Computed values

- Ni4GeSi3 (#6): optB88-vdW V/N 12.8 Å3/atom
- Pb5S4Se (#119): PET-OMat-S (machine-learned potential) V/N 37.2 Å3/atom
- Na2GeO3 (Cmc21), at 20 GPa: DFT-LDA electron effective mass 0.40 m0
- GaInSc2O6 (#1), 57% unlike-species pairs, P1 ordering: SevenNet-0 (machine-learned potential) incompressibility 118 GPa
- Rb4GaVF12 (P-3m1), -3% uniaxial strain along [0001]: HSE06 hybrid DFT calculated minimum direct energy gap 2.712 eV
- AlTlP2 (#160): MACE-MPA-0 (machine-learned potential) lowest Γ-point phonon frequency excluding acoustic modes (imaginary reported as negative) 64.31 cm⁻¹
- Al4CuRu (#123), (110) biaxial strain, ε∥ = +1.5%, ε⊥ = 0: GGA-PBE calculated Eg 0.00 eV
- CuAl (#59), under biaxial strain of +3.6% in the (010) plane: GGA-PBE (remark: without LO-TO splitting) top zone-centre optical mode 316 cm⁻¹
- Pt2MoNb (#6), under biaxial strain of +2% in the (001) plane: r2SCAN meta-GGA N(E) within ~0.2 eV of EF 0.833 states/eV per atom, strain energy Es 14.41 meV per atom, half-trace of the in-plane stress tensor (compression negative) 7.377 GPa
- GeInSb3S7 (#156), lattice parameters set to GeBiSb3S7 values: optB86b-vdW hole effective mass mh* harmonically averaged over directions 1.573 m0
- Ga2AlAs3 (P3m1): GFN1-xTB (tight binding) lowest Γ-point phonon frequency excluding acoustic modes (imaginary reported as negative) 43.17 cm⁻¹
- zircon-type lanthanum phosphate: GGA-PBE V/N 14.1 Å3/atom [measured: LaPO4 (P21/c): volume = 12.79 Å³/atom (diffraction)]